Crystal	Symmetry	System	Functional	Calculated smallest valence-to-conduction band gap at the same k-point [eV]	measured
Mg3CdTe4	P-43m	pressurized to 2 GPa	M11	7.179	Mg3CdTe4 (alloy, F-43m): band gap 2.8 eV (film)
MgCd3S2Se2	R3m	pressurized to 1.5 GPa	DFT (r2SCAN)	1.414	-
Al3NPAs	Imm2	-	hybrid DFT (HSE06)	1.224	-
GaAl2As2Sb	I-4m2	+0.75% strain applied along the [100] axis	evGW@r2SCAN	2.052	-
CaF2	Fm-3m	+2% uniaxial strain along [110]	HISS	10.80	unstrained CaF2 (Fm-3m): smallest direct gap 12.1 eV (far-UV reflectance)
BAl3P3As	Pm	-	hybrid DFT (HSE06)	1.407	-
Hf3TiRh4As4	P-43m	-	DFT (r2SCAN)	1.007	-
RbBiSeTe	R3m	on the lattice of RbBiSTe	DD-RSH-CAM	2.089	-